Simulation summary

At the LAK level, Ba2LaRuO6 in P-1, #2 shows a magnetization M of 0.3 Bohr magnetons per atom.
According to rev-vdW-DF2, GeMo2SnTe6 in R3 (-1% biaxial strain in the (0001) plane) has an electronic density of states near the Fermi level (within about 0.2 eV) of 0.494 states/eV per atom, a spin polarisation in the vicinity of the Fermi level of 73.83 %, a highest spin moment of any atom of 1.858 μB, a strain energy of 1.403 meV atom⁻¹ and an average in-plane normal stress (+ tensile, − compressive) of -0.663 GPa.
According to WC, D022 TaAl3 has an electronic density of states near the Fermi level (within about 0.2 eV) of 0.166 states/eV per atom and a Fermi-surface average of v_F of 3.449 10⁵ m/s.
According to SevenNet-l3i5 (machine-learned potential), MgO in R-3m, #166 has an average volume per atom of 10 Å^3/atom. Experimentally, MgO (Fm-3m) has a volume of 9.34 Å³/atom (diffraction).
At the PET-OMat-S (machine-learned potential) level, Ru7Co in Im-3m, #229 shows a C11 of 38.30 GPa, a C12 of 324.3 GPa and a C44 of 137.6 GPa.
At the GFN1-xTB (tight binding) level, GeSi5N8 in R-3m, #166 (at p = 6 GPa) shows a CBM effective mass of 0.38 mₑ.
At the DFT (LDA) level, VCl in Fm-3m, #225 (remark: not the ground state) shows a magnetization M of 1.4 Bohr magnetons per atom.
At the PET-OMat-S (machine-learned potential) level, MgLiP in P-62m, #189 shows a bulk modulus of 59 GPa.
According to DFT (PBE), WMo7N8 in Cm, #8 has an average volume per atom of 10 Å^3/atom.
According to DFT (PBEsol), TiCrO4 in Pmn21 has an a-axis length of 2.910 Å, a b of 9.230 Å, a cell parameter along the c axis of 4.777 Å, a density of 4.240 g/cm3, a nearest-neighbor distance averaged over all atoms of 1.880 Å and a shortest O–neighbor distance in the first coordination shell of 1.832 Å.
At the PET-OMAD-S (machine-learned potential) level, zinc-blende GaN in F-43m shows an average volume per atom of 11 Å^3/atom. As measured, GaN (P63mc) has a volume of 11.52 Å³/atom (diffraction).
According to DFT (PBE), MoGeSi in Cmmm has an average volume per atom of 14 Å^3/atom.
According to DFT (PBE), Ga5P2As2Sb in R3m, #160 (-1.5% isotropic strain within the (0001) plane) has a perpendicular strain ε_⊥ along the (0001) normal of 0.652 %.
According to PBE+U, Mg4GdZn2Al6 in Immm, #71 has a formation energy of 0.0 eV atom⁻¹.
At the MACE-MPA-0 (machine-learned potential) level, BiRu2AsO6 in R3 (at 12 GPa) shows an average volume per atom of 11 Å^3/atom.
According to DFT (r2SCAN), YGa2 in P6/mmm, #191 has an electronic density of states near the Fermi level (within about 0.2 eV) of 0.357 states/eV per atom and a Fermi-surface average of v_F of 6.938 10⁵ m/s.